First-principles data

Experiment gives C13H16Ru (P212121) at ambient pressure a volume of 8.90 Å³/atom (150 K, diffraction). C₁₃H₁₆Ru (P2₁2₁2₁, No. 19) (pressurized to 8 GPa) was studied in r2SCAN+D3(BJ), where its volume equals 6.6 Å³/atom.
Measurements on C4H4N2O3 (P-1) find a volume of 9.08 Å³/atom (150 K, diffraction). Within rVV10, C₄H₄N₂O₃ (P1̄, No. 2) is found to have a volume of 8.9 Å³/atom.
CaInBr₆ (Fm3̄m, No. 225) was studied in DFT-LDA, where its volume equals 39.3 Å³/atom.
As measured, AgGaSe2 (I-42d) has a volume of 24.42 Å³/atom (diffraction). AgGaSe₂ (Ibam, No. 72) was studied in PET-OMat-S+D3(BJ) (machine-learned potential), where its volume equals 22.2 Å³/atom.
BaSr₃Hf₄O₁₂ (Amm2, No. 38) was studied in MACE-MPA-0 (machine-learned potential), where its volume equals 14.2 Å³/atom.
Within rev-vdW-DF2, SnZrTiSe₆ (Cm, No. 8) is found to have a volume of 24.6 Å³/atom.
Within HSE06 hybrid DFT, SrBi2TiO6 (R3) (at 6 GPa) is found to have a volume of 14.0 Å³/atom.
Co4Ni (Immm) (-1.6% biaxial strain in the (100) plane) was studied in EAM (force field), where its volume equals 11.4 Å³/atom.